First-principles data

molybdenum triboride (R$\bar{3}$m)
functional: DFT (r2SCAN)
r2SCAN logarithmically averaged phonon energy ħω_log: 47.9 meV
λ$_{ep}$⟨(ħω)²⟩ with the r²SCAN functional: 1008 meV²

CaBeI$_4$ (Cmcm)
functional: r2SCAN+rVV10
formation enthalpy: -1.18 eV atom⁻¹

CuTh$_2$N$_3$ (Immm)
functional: r2SCAN+rVV10
computed energy gap: 0.39 eV

Ba$_2$Ir$_2$I (R$\bar{3}$m)
functional: DFT-PBE
maximum atomic magnetic moment μ$_{max}$: 0.18 μ_B
saturation magnetic polarisation J$_s$: 0.03 T
Fermi-level spin polarization magnitude: 1 %
lowest energy among non-FM spin configurations, referenced to FM: 0.0 meV per magnetic atom

BiCdO$_2$I (Cmcm)
functional: hybrid DFT (HSE06)
total magnetic moment per atom: 0.00 μB/atom

RbAg$_2$CuTe$_2$ (C2/m)
functional: r2SCAN+rVV10
total magnetic moment per atom: 0.00 μB/atom

Na$_2$SrSbH (I4/mcm)
functional: r2SCAN+rVV10
conduction-band density of states effective mass: 0.75 m0
lightest principal electron mass: 0.40 m0
heaviest principal electron mass: 0.45 m0
CB to CB+1 separation ΔE at the CBM k-point: 0.00 eV
density of states effective mass of holes m$_{dh}$: 0.93 m0
hole effective mass in the lightest direction: 0.26 m0

Rb4Sr2Sb2O (I4/mmm)
functional: DFT-PBEsol
volumetric mass density: 4.51 g/cm³

ZrSi2 (Cmcm)
functional: r2SCAN+rVV10
formation enthalpy: -0.68 eV atom⁻¹
measured: formation enthalpy -159 kJ/mol (C49, 298 K)

Sr2MgH6 (P-3m1)
functional: r2SCAN+rVV10
computed smallest valence-to-conduction band separation at the same k-point: 3.70 eV

hexagonal silver oxide
functional: r2SCAN+rVV10
formation enthalpy: -0.08 eV atom⁻¹
measured: Ag2O (Pn-3m): formation enthalpy -31.1 kJ/mol, or -0.107 eV/atom (298.15 K)

CsCuC4O4 (Cm)
functional: DFT (r2SCAN)
high-frequency dielectric constant ε$_∞$ (r2SCAN): 2.90

strontium aluminum fluoride (I4/m)
functional: r2SCAN, of the electrons alone, at long wavelengths
real part of the refractive index: 1.439
Δn: 0.009

Mg2CuAl3 (R-3m)
functional: DFT (r2SCAN)
total magnetic moment per atom: 0.00 μB/atom

SrBiI (I4/mmm), anion: I
functional: r2SCAN+rVV10
energy change on hydrolysis to give HI: 0.64 eV per H₂O

SrAgBr (P4/nmm)
functional: vdW-DF3-opt2
total magnetic moment per atom: 0.00 μB/atom

HfNiSiH (P$\bar{6}$m2)
functional: DFT-PBEsol
volumetric mass density: 9.71 g/cm³
D(E$_F$): 0.40 per eV per atom

Sr2MgCd2 (Immm), wavelength: 350, thickness: 10
functional: DFT-PBEsol
smallest eigenvalue of the plasma frequency tensor: 3.26 eV
principal plasma energy ratio ħω_p,mid/ħω_p,max: 0.95
optical reflectance for 350 nm light: 46 %
plasmonic quality factor −ε$_1$/ε$_2$ at 350 nm: 0.53
lightness index L*: 86
a* value: 4

CaMgTi$_2$O$_6$ (P2$_1$/m)
functional: hybrid DFT (HSE06)
computed energy gap: 3.82 eV

Y$_2$OS$_2$ (P2$_1$/c)
functional: DFT (r2SCAN)
volumetric mass density: 4.43 g/cm³
E$_{compound}$ − E$_{competing}$ phases: 11 meV/atom
E$_{coh}$ per atom: 6.35 eV atom⁻¹

Ge2P2S6 (C2/m)
functional: a fit to the RPA's screening (on r2SCAN's bands)
range-separation parameter: 1.23 Å⁻¹

LiCu$_3$S$_8$ (R$\bar{3}$), wavelength: 633, thickness: 10
functional: DFT-PBEsol
volume-normalized absorption cross-section of a small spherical particle in water, averaged over λ = 400–700 nm: 11.8 μm² per μm³
volume-normalized absorption cross-section of a small spherical particle in water, averaged over λ = 700–1350 nm: 21.7 μm² per μm³
mean interband contribution to Im ε between 800 and 2500 nm: 12.5

VMo$_2$B$_4$ (Immm)
functional: DFT (r2SCAN)
total magnetic moment per atom: 0.00 μB/atom

BaAl$_2$Te$_4$ (I422)
functional: DFT (r2SCAN)
volumetric mass density: 4.61 g/cm³
E$_{coh}$ per atom: 3.69 eV atom⁻¹

LiScAs$_2$O$_7$ (C2)
functional: DD-r2SCANH with spin-orbit coupling
lowest direct band-to-band transition energy minus band gap in DD-r2SCANH: 0.09 eV

CaFeAgAs$_2$ (P2$_1$/c)
functional: DFT (r2SCAN)
hole effective mass in the lightest direction: 0.27 m0
effective hole mass m$_h$* along the direction of largest mass: 2.58 m0
density of states effective mass of holes m$_{dh}$: 0.61 m0
energy separation between the highest and second-highest valence bands at the VBM k-point: 0.16 eV
smallest energy separation to the next band among states near the valence band maximum: 0.00 eV
abs(E$_v$↑ − E$_v$↓): 0.00 eV

CsLa$_2$Te$_3$ (R3m)
functional: BEEF-vdW
volumetric mass density: 5.32 g/cm³
D(E$_F$): 0.48 per eV per atom

KAuPo$_2$ (P4/mbm)
functional: DFT (r2SCAN)
ε$_∞$: 12.82

NaCa2AsTe4 (Cm)
functional: DFT (r2SCAN)
computed smallest valence-to-conduction band separation at the same k-point: 1.26 eV

rubidium fluoride (F$\bar{4}$3m)
functional: hybrid DFT (HSE06)
computed smallest valence-to-conduction band separation at the same k-point: 6.91 eV
measured: RbF (Fm-3m): optical gap 9.5 eV (lowest absorption peak)

LaMg2Ag2 (I4/mmm)
functional: DFT (r2SCAN)
volumetric mass density: 5.60 g/cm³
E$_{compound}$ − E$_{competing}$ phases: 19 meV/atom
E$_{coh}$ per atom: 2.85 eV atom⁻¹
D(E$_F$): 0.73 per eV per atom

NaInTe$_2$ (I4/mcm)
functional: an independent-particle absorption spectrum (r2SCAN+rVV10, shifted to G0W0's gap)
remark: on G0W0's gap
Δn at 1064 nm: 0.317
1064 nm refractive index: 2.86